Simulation summary

Co<sub>3</sub>Si (space group Pm-3m, No. 221) by HISS -> magnetic moment per atom 1.2 μ_B/atom
VSeBr (space group P2<sub>1</sub>/m, No. 11), at 6 GPa by HSE06+D3 -> magnetic moment per atom 0.7 μ_B/atom
ScCu2O4 (space group I41/a) by r²SCAN -> magnetic moment per atom 0.1 μ_B/atom
stannite Ag<sub>2</sub>CoSnS<sub>4</sub> by r2SCAN+rVV10 -> magnetic moment per atom 0.0 μ_B/atom
AgNiZn<sub>2</sub> (space group P4/mmm, No. 123), using the RhNiZn<sub>2</sub> cell parameters by vdW-DF-cx -> magnetic moment per atom 0.0 μ_B/atom
MnNi2CuN (space group P4/mmm) by PBEsol+SOC (remark: not the ground state) -> magnetic moment per atom 0.7 μ_B/atom
NiPt (space group C2/m, No. 12) by HSE06 -> magnetic moment per atom 0.6 μ_B/atom [experiment: Ni0.5Pt0.5 (alloy, Fm-3m): saturation moment per atom 0.22 μB (average moment per atom)]
MnO (space group P6<sub>3</sub>mc, No. 186), using the CdO cell parameters by r²SCAN -> magnetic moment per atom 2.5 μ_B/atom
Gd<sub>3</sub>NiAg<sub>2</sub> (space group P4/mmm, No. 123) by HSE06 -> magnetic moment per atom 3.7 μ_B/atom
1T-CrTe2 (space group P-3m1) by rVV10+SOC -> magnetic moment per atom 0.8 μ_B/atom [experiment: saturation moment per atom 0.5667 μB]
Zr<sub>2</sub>Co (space group I4/mmm, No. 139) by r²SCAN -> magnetic moment per atom 0.5 μ_B/atom
CuCrO<sub>2</sub> (space group Cmcm, No. 63), at 6 GPa by HSE06 -> magnetic moment per atom 0.0 μ_B/atom
MnFe<sub>2</sub>Si (space group Fm-3m, No. 225), (110) plane strained biaxially by +1.6%, remaining dimensions unchanged by r²SCAN -> magnetic moment per atom 1.4 μ_B/atom [experiment: unstrained MnFe2Si (L2_1, Fm-3m): saturation moment per atom 0.6 μB (5 K, bulk, prepared at 900 C)]
MnCo<sub>2</sub>Al<sub>3</sub> (space group Cmmm, No. 65) by MS1 (remark: not the ground state) -> magnetic moment per atom 0.0 μ_B/atom
tetragonal perovskite SrRuO<sub>3</sub> (space group I4/mcm, No. 140), uniaxial strain ε = -1% along [001] by r²SCAN -> magnetic moment per atom 0.4 μ_B/atom [experiment: unstrained SrRuO3 (orthorhombic): saturation moment per atom 0.28 μB (low temperature)]
Na2Rh (space group Fm-3m), at 2 GPa by GGA-PBEsol -> magnetic moment per atom 0.0 μ_B/atom
VS (space group Cm, No. 8), using the NbS cell parameters by HSE12s -> magnetic moment per atom 1.0 μ_B/atom
Gd<sub>3</sub>ScO (space group Pm-3m, No. 221), at 4.5 GPa by WC (remark: not the ground state) -> magnetic moment per atom 4.3 μ_B/atom
Ni<sub>9</sub>Ga<sub>2</sub>Ge (space group P-3m1, No. 164) by HSE06 -> magnetic moment per atom 0.3 μ_B/atom
BaIr<sub>2</sub>Co (space group R3m, No. 160) by r2SCAN+rVV10 -> magnetic moment per atom 0.6 μ_B/atom
SrInFeF6 (space group P3m1), on the lattice of BaInFeF6 by HSE06 -> magnetic moment per atom 0.6 μ_B/atom
BaNi<sub>3</sub>Ag<sub>2</sub> (space group P6/mmm, No. 191), using the BaPt<sub>3</sub>Ag<sub>2</sub> cell parameters by vdW-DF2 -> magnetic moment per atom 0.1 μ_B/atom
CaFe2Si2 (space group I4/mmm), -1% uniaxial strain along [100] by GGA-PBEsol -> magnetic moment per atom 0.3 μ_B/atom
trigonal ZrNb2ReS8 (space group P3m1), under biaxial strain of +1.6% in the (0001) plane, other dimensions fixed by rVV10 (remark: doubtful) -> magnetic moment per atom 0.1 μ_B/atom
CoRh<sub>2</sub>Zn (space group P4/mmm, No. 123) by GGA-PBEsol -> magnetic moment per atom 0.8 μ_B/atom
Cs<sub>2</sub>KMoBrF<sub>5</sub> (space group I4mm, No. 107), (001) plane strained biaxially by +3%, remaining dimensions unchanged by r2SCAN+D3(BJ)-ATM -> magnetic moment per atom 0.3 μ_B/atom
VRh<sub>2</sub>Ni (space group P4/mmm, No. 123), using the TiRh<sub>2</sub>Ni cell parameters by WC -> magnetic moment per atom 0.0 μ_B/atom